Calculations on hexagonal FeInO3 with r²SCAN+U yield an energy offset ΔE to the next same-spin valence band of 0.00 eV.

Calculations on Mo3Pd2Rh3 (#71) with DFT (r2SCAN) yield an interband part of Im ε(ω) at a photon energy of 0.5 eV of 91, an interband part of Im ε(ω) at a photon energy of 0.75 eV of 82, an interband part of Im ε(ω) at a photon energy of 1 eV of 75, an interband part of Im ε(ω) at a photon energy of 1.25 eV of 55, an interband part of Im ε(ω) at a photon energy of 1.5 eV of 50 and an interband part of Im ε(ω) at a photon energy of 2 eV of 48.

With DFT (r2SCAN), we obtain for Mg5Rh6W (#71) a bare intraband plasma frequency ħω_p of 4.03 eV, a smallest eigenvalue of the unscreened plasma frequency tensor of 3.39 eV, a ħω of the lowest plasmon of 15.92 eV, a solar absorptivity of the opaque material of 41 %, a daylight transmission at 10 nm thickness of 19 % and a spectral width of the indefinite-permittivity range of 0.00 eV.

Calculations on Ca3Ge7Ru2 (#65) with DFT (r2SCAN) yield an interband part of Im ε(ω) at a photon energy of 0.5 eV of 65, an interband part of Im ε(ω) at a photon energy of 0.75 eV of 52, an interband part of Im ε(ω) at a photon energy of 1 eV of 35, an interband part of Im ε(ω) at a photon energy of 1.25 eV of 26, an interband part of Im ε(ω) at a photon energy of 1.5 eV of 22 and an interband part of Im ε(ω) at a photon energy of 2 eV of 14.

Calculations on C14H11BrO2S (P21) with r²SCAN+rVV10 yield a formation energy from the elements of -0.08 eV per atom.

With DFT (r2SCAN), we obtain for Y3NiIn3Sn2 (P-62m) a modulus of rigidity of 38.7 GPa, an E-modulus of 98.2 GPa, a lateral contraction ratio ν of 0.27, a density of 7.03 g/cc, a bulk modulus of 71.0 GPa and an A_U of 0.37.

Calculations on Mg2Ni3Si Laves phase with DFT (r2SCAN) yield a bulk modulus K of 140 GPa.

With DFT (r2SCAN), we obtain for Y3CoAl (C2/m) a density of 4.72 g/cc.

Calculations on Cu3SnSe2S2 (C2) with DFT (r2SCAN) yield an elastic stiffness C44 of 36.3 GPa, an elastic stiffness C55 of 23.9 GPa, an elastic stiffness C66 of 37.6 GPa, an elastic stiffness C15 of -9.3 GPa, an elastic stiffness C25 of 0.0 GPa and an elastic stiffness C35 of 10.9 GPa.

Calculations on Fe3C (P6322) with DFT (r2SCAN) yield a volume scaling exponent of the magnetic moment of 0.85 and a bulk modulus of 200 GPa. Experimentally, Fe3C (orthorhombic cementite, Pnma) has a bulk modulus of 179.4 GPa (powder, 300 K, x-ray diffraction compression data).

Calculations on NiSe2Te (#166) with DFT (r2SCAN) yield a bulk modulus K of 70 GPa.

With r²SCAN+U, we obtain for O2V (#15) a ⟨q_Bader⟩(V) of 2.21 e and a ⟨q_Bader⟩(O) of -1.11 e.

Calculations on CaSe2 (#15) with r²SCAN+rVV10 yield a number of 4p electrons per selenium atom in filled states of 4.8 and a VBM-referenced center of mass of the occupied Se 4p partial DOS of -2.47 eV.

Calculations on Mg4N5Re (#79) with r²SCAN + SOC yield a spin splitting ΔE_VB of 5 meV and a conduction-band spin splitting of 140 meV.

Calculations on Ge2Ni7Zn6 (#227) with DFT (r2SCAN) yield a nearest-neighbour bond length d(Ni–Zn) of 2.45 Å and a nearest-neighbour bond length d(Ni–Ge) of 2.46 Å.

With DFT (r2SCAN), we obtain for Fe2CrAl (P4mm) a ⟨q_Bader⟩(Fe) of -0.88 e, a ⟨q_Bader⟩(Cr) of 0.38 e and a ⟨q_Bader⟩(Al) of 1.37 e.

With DFT (r2SCAN), we obtain for MgPd3Al9 (C2/m) a spectral width of the indefinite-permittivity range of 0.00 eV and an average interband ε₂ between 800 and 2500 nm of 65.

Calculations on Ga5RhSc6 (#65) with DFT (r2SCAN) yield a formation energy from the elements of -0.71 eV per atom.

Calculations on CCeClN2 (#11) with hybrid DFT (HSE06) yield a theoretical energy gap of 4.23 eV.

With r²SCAN+rVV10, we obtain for Cs2ReO2Cl4 (I4/mmm) a m_e* of 14.00 m_0.

With DFT (r2SCAN), we obtain for Ga5PtRu4 (#123) a net spin moment μ_S from a spin-orbit calculation of 0.33 μB per formula unit.

With r²SCAN+rVV10, we obtain for GaSb (#136) a distance to the convex hull of 92 meV per atom, an atomisation energy per atom of 3.03 eV per atom, a density of 5.29 g/cc and a spin-orbit-corrected formation energy per atom of -0.114 eV per atom. Measurements on GaSb (F-43m) find a formation enthalpy of -41.8 kJ/mol (298 K). Measurements on GaSb (zinc blende, F-43m) find a density of 5.6146 g/cm³ (300 K, X-ray density). Measurements on GaSb (zincblende, F-43m) find a cohesive energy of 3 eV per atom.

Calculations on BaI8Pb3 (#166) with r²SCAN+rVV10 yield a nearest-neighbour bond length d(Pb–I) of 3.26 Å and a nearest-neighbour bond length d(Ba–I) of 3.39 Å.

Calculations on At2Cl3Rb6 (#12) with r²SCAN+rVV10 yield a ⟨q_Bader⟩(Rb) of 0.79 e, a ⟨q_Bader⟩(At) of -0.83 e and a ⟨q_Bader⟩(Cl) of -0.88 e.

Calculations on UIrPt4 (F-43m) with DFT (r2SCAN) yield a V_zz at the U nucleus of 0.00 ×10²¹ V/m².

Calculations on BaRhSi2 (#63) with DFT (r2SCAN) yield an interband part of Im ε(ω) at a photon energy of 0.5 eV of 40, an interband part of Im ε(ω) at a photon energy of 0.75 eV of 31, an interband part of Im ε(ω) at a photon energy of 1 eV of 23, an interband part of Im ε(ω) at a photon energy of 1.25 eV of 18, an interband part of Im ε(ω) at a photon energy of 1.5 eV of 13 and an interband part of Im ε(ω) at a photon energy of 2 eV of 8.8.

Calculations on HgRb2S4Ti (#70) with r²SCAN+rVV10 yield a V_zz at the Rb nucleus of 3.84 ×10²¹ V/m², a rubidium electric field gradient (EFG) asymmetry parameter of 0.70, an absolute value of the nuclear quadrupole coupling constant of rubidium of 12.4 MHz, a highest NQR transition frequency for Rb of 6.68 MHz, a V_zz at the Ti nucleus of 1.39 ×10²¹ V/m² and a titanium electric field gradient (EFG) asymmetry parameter of 0.47.

With r²SCAN+rVV10, we obtain for C9H11NO4S (#4) a distance to the convex hull of 233 meV per atom, an atomisation energy per atom of 4.72 eV per atom and a density of 1.56 g/cc.

With DFT (r2SCAN), we obtain for LaMg4Cu2 (P42/mnm) a density of electronic states at ε_F of 0.47 per eV per atom.

With DFT (r2SCAN), we obtain for Er2Pt (#62) a bulk modulus K of 80 GPa.

With r²SCAN+rVV10, we obtain for BiGaSe3 (Ama2) an average Bader volume of Bi of 24.5 Å^3, an average Bader volume of Ga of 15.3 Å^3 and an average Bader volume of Se of 35.0 Å^3.

Calculations on Ca5P4 (#64) with DFT (r2SCAN) yield a band-gap shift per unit pressure of -32.4 meV/GPa, a theoretical bandgap volume deformation potential α_V of 1.80 eV, a theoretical rate of change of the minimum vertical gap with the natural logarithm of volume of 1.36 eV and a bulk modulus of 55.4 GPa.